DFT results

formula; symmetry; experiment; functional; result
TiS2; R-3m; TiS2 (P-3m1): formation enthalpy -426.9 kJ/mol (powder, combustion calorimetry); vdW-DF3-opt2; formation energy from the elements -1.4 eV per atom
LiHf2TiN4; I-4m2; -; GGA-PBEsol; thermal pressure coefficient at 300 K (PBEsol) 6.34 MPa/K
Tc3Si2; I4/mmm; -; r²SCAN; magnetic moment per atom 0.0 μB/atom
Ba3ZnMoO7; Cmcm; -; r²SCAN; energy above the convex hull of competing phases 0 meV/atom
Pd3CdPbS2; R-3m; -; r²SCAN; "energy above the convex hull of competing phases 42 meV/atom; density of states at the Fermi level 0.24 per eV per atom"
LaTcRh2Si2; Cmmm; -; r²SCAN; magnetic moment per atom 0.0 μB/atom
ScAuAl; P-62m; -; r²SCAN; atomic volume 18 Å^3/atom
TiO(SO4); Pnma; -; r²SCAN with independent particles and HSE06's gap; "ε_∞ (IPA) 3.43; ν_d 17.2; polarization anisotropy of the absorption onset 0.43 eV; abs. coeff. (589 nm) 0.00 per μm"